Q: What does r²SCAN+rVV10 give for hexagonal lanthanum oxysulfide?
A: The volume is 19.7 Å^3/atom.
When it is measured, the volume is 19.70 Å³/atom (diffraction).

Task: estimate the r²SCAN result for tetragonal NiZnAl$_4$ in I4/mcm, No. 140.
Answer: volume 15.0 Å^3/atom

Q: What does r²SCAN give for tetragonal FePd$_2$Pt$_5$ in P4/mmm, No. 123?
A: The mass per unit volume is 17.35 g/cm³, the E$_{compound}$ − E$_{competing}$ phases is 9 meV atom⁻¹, the E$_{coh}$ per atom is 5.34 eV atom⁻¹ and the DOS at E$_F$ is 0.86 per eV per atom.

Q: What does r²SCAN+rVV10 give for Li2HgSnTe4 in I-42m?
A: The lattice thermal conductivity along the most conductive direction at 300 K (BTE, r2SCAN) is 1.63 W/mK.

Q: What does HSE give for tetragonal NaZn$_2$GaTe$_4$ in I$\bar{4}$2m, No. 121?
A: The volume is 31.5 Å^3/atom.

Q: What does r²SCAN+rVV10 give for tetragonal Ba$_2$InO$_4$ in I4/mmm, No. 139?
A: The maximum local moment m$_{max}$ is 0.27 μ_B, the magnetization is 0.10 T, the unsigned degree of spin polarisation at E$_F$ is 100 % and the E(lowest non-FM order) − E(FM) is 5 meV per magnetic atom.

Task: estimate the r²SCAN result for cubic PtSnTe (100) in P2$_1$3, No. 198.
Answer: γ$_{surf}$ 0.77 J/m2

Q: What does r²SCAN give for tetragonal triiron aluminide in I4/mmm, No. 139?
A: The enthalpy of formation is -0.16 eV atom⁻¹.
Experiment gives Fe3Al (Fm-3m) a formation enthalpy of -78 kJ/mol (assessed experimental data).

Task: estimate the r²SCAN+rVV10 result for orthorhombic ScInTe$_3$ in Cmc2$_1$, No. 36 (remark: without LO-TO splitting).
Answer: highest-frequency Γ mode without LO–TO splitting 234 cm^-1

Q: What does r²SCAN+rVV10 give for tetragonal In$_2$SbAs (110) in P$\bar{4}$m2, No. 115?
A: The γ$_{surf}$ is 0.71 J/m2.

Q: What does r²SCAN+rVV10 give for cubic Hg$_3$CdTe$_4$ in P$\bar{4}$3m, No. 215?
A: The modulus of elasticity in shear is 13 GPa and the Young's modulus E is 36 GPa.

Q: What does r²SCAN+U give for monoclinic Cu$_2$(PO$_4$)F in C2/c, No. 15?
A: The mass per unit volume is 4.65 g/cm³ and the E$_{compound}$ − E$_{competing}$ phases is -12 meV atom⁻¹.

Q: What does HSE06+D3 give for Ag2ICl2 in Immm?
A: The calculated band gap E$_g$ is 0.00 eV.

Task: estimate the HSE result for monoclinic Na$_2$MgSiO$_4$ in Pc, No. 7.
Answer: calculated lowest direct bandgap 5.69 eV, mass per unit volume 2.66 g/cm³ and E$_{compound}$ − E$_{competing}$ phases -17 meV atom⁻¹

Q: What does r²SCAN+rVV10 give for tetragonal Pd$_7$InGa$_2$ in I4/mmm, No. 139?
A: The net magnetization is 0.00 μ_B/atom.

Q: What does Boltzmann equation in r²SCAN+rVV10 give for triclinic Bi$_3$AsTe$_3$S$_3$ in P1, No. 1 (temperature: 300)?
A: The r2SCAN BTE lattice thermal conductivity at 300 K, averaged over x, y and z is 1.17 W/mK, the lattice thermal conductivity along the least conductive direction at 300 K (dispersion-corrected r2SCAN) is 0.455 W/mK, the highest-to-lowest directional ratio of lattice thermal conductivity κ$_l$ at 300 K obtained by solving the BTE with r2SCAN force constants is 3.53, the r2SCAN+vdW average phonon linewidth-to-frequency ratio at 300 K is 3.2 % and the coherence fraction κ$_C$/(κ$_P$ + κ$_C$) at 300 K from r2SCAN BTE calculations is 8.69 %.

Task: estimate the r²SCAN result for orthorhombic Cs$_2$Zn$_3$S$_4$ (001) in Ibam, No. 72.
Answer: γ$_{surf}$ 0.28 J/m2

Task: estimate the HSE result for orthorhombic Mg$_4$ZnSe$_5$ in Cmc2$_1$, No. 36.
Answer: enthalpy of formation -1.30 eV atom⁻¹

Q: What does r²SCAN+rVV10 give for orthorhombic MgGa$_2$SiN$_4$ (120) in Pmn2$_1$, No. 31?
A: The γ$_{surf}$ is 2.16 J/m2.

Task: estimate the Boltzmann equation in the hybrid HSE06 result for hexagonal Ba$_3$MoN$_3$ in P6$_3$/m, No. 176 (remark: without scattering by electrons; metallic, and in good metals electrons carry most of the heat; the lattice part leaves out scattering by electrons, so may be too high).
Answer: ratio of κ$_L$ along the most conductive direction to that along the least conductive at 300 K (Boltzmann transport, HSE06) 2.25, lowest directional lattice thermal conductivity at 300 K from the Boltzmann transport equation with HSE06 1.46 W/mK and average lattice thermal conductivity at 300 K (HSE06) 2.07 W/mK

Task: estimate the r²SCAN result for hexagonal Sr$_3$CrS$_5$ in P6$_3$/mcm, No. 193.
Answer: volume 22.1 Å^3/atom

Q: What does r²SCAN give for Mg5Pb2 in Ibam?
A: The mass per unit volume is 5.26 g/cm³, the E$_{compound}$ − E$_{competing}$ phases is 71 meV atom⁻¹, the E$_{coh}$ per atom is 2.10 eV atom⁻¹ and the DOS at E$_F$ is 0.34 per eV per atom.

Q: What does AMSET without the carriers' screening of phonons (r²SCAN's bands fitted to HSE06's, with spin-orbit coupling) give for monoclinic Zn$_2$Si$_2$AsP$_3$ in C2, No. 5?
A: The μ$_p$ at 600 K from AMSET is 104 cm² V⁻¹ s⁻¹, the AMSET thermopower at 600 K for 10¹⁹ cm⁻³ hole doping is 390 μV K⁻¹, the AMSET-calculated p-type mobility at 600 K along the axis with the second-highest mobility is 94 cm² V⁻¹ s⁻¹, the polar optical phonon scattering rate of holes in the pure crystal at 600 K is 30.6 per ps, the relative contribution of polar optical phonons to hole scattering in the pure crystal at 600 K is 90 % and the AMSET electrical conductivity at 600 K for a hole concentration of 10¹⁹ cm⁻³ is 91 S/cm.

Q: What does r²SCAN give for tetragonal Sr$_4$CaSi$_3$ in I4/mcm, No. 140?
A: The bulk modulus is 36 GPa.

Task: estimate the r²SCAN result for orthorhombic NbRhSb in Pnma, No. 62.
Answer: reflectance at a wavelength of 58.4 nm from time-dependent density functional theory 16.41 %, reflectance at a wavelength of 30.4 nm from time-dependent density functional theory 1.88 %, absorption length at 58.4 nm (TDDFT) 12.3 nm and absorption length at 30.4 nm (TDDFT) 9.7 nm

Q: What does HSE give for HgI7 in P-1?
A: The calculated band gap E$_g$ is 0.00 eV.

Q: What does anisotropic Eliashberg theory in r²SCAN give for Ba2N in R-3m?
A: The superconducting transition temperature from anisotropic Eliashberg theory in r2SCAN, including any correction for spin-orbit coupling is 0.4 K.

Q: What does r²SCAN give for orthorhombic Sm$_2$Pt$_3$Ga$_5$ in Ibam, No. 72?
A: The enthalpy of formation is -1.00 eV atom⁻¹.

Q: What does r²SCAN+U, harmonic give for V7O13 in P-1?
A: The min ω$_{ph}$(q) over cell-doubling q (r2SCAN+U, < 0 if imaginary) is -240 cm^-1, the max. phonon frequency at q = 0 (r2SCAN+U, without NAC) is 763 cm^-1, the r2SCAN+U most negative phonon frequency (0 if no imaginary modes) is -240 cm^-1, the r2SCAN+U frequency of the lowest zone-center optical mode (imaginary reported as negative) is -175 cm^-1 and the upper limit of the r²SCAN+U phonon spectrum is 773 cm^-1.

Task: estimate the r²SCAN+D4 result for 1T-silicon ditelluride.
Answer: enthalpy of formation 0.04 eV atom⁻¹

Q: What does Boltzmann equation in r²SCAN give for Lu2Mo4O15 in P21/c?
A: The coherence fraction κ$_C$/(κ$_P$ + κ$_C$) at 300 K from r2SCAN BTE calculations is 37.22 %, the highest-to-lowest directional ratio of lattice thermal conductivity κ$_l$ at 300 K obtained by solving the BTE with r2SCAN force constants is 1.37, the lattice thermal conductivity along the least conductive direction at 300 K (BTE, r2SCAN) is 1.00 W/mK, the mean fractional phonon linewidth at T = 300 K from r²SCAN Boltzmann transport calculations is 4.34 % and the r2SCAN direction-averaged lattice thermal conductivity κ$_L$ at 300 K is 1.23 W/mK.

Q: What does r²SCAN+rVV10 give for tetragonal KAlTe$_2$ in I4/mcm, No. 140?
A: The bulk modulus is 24 GPa.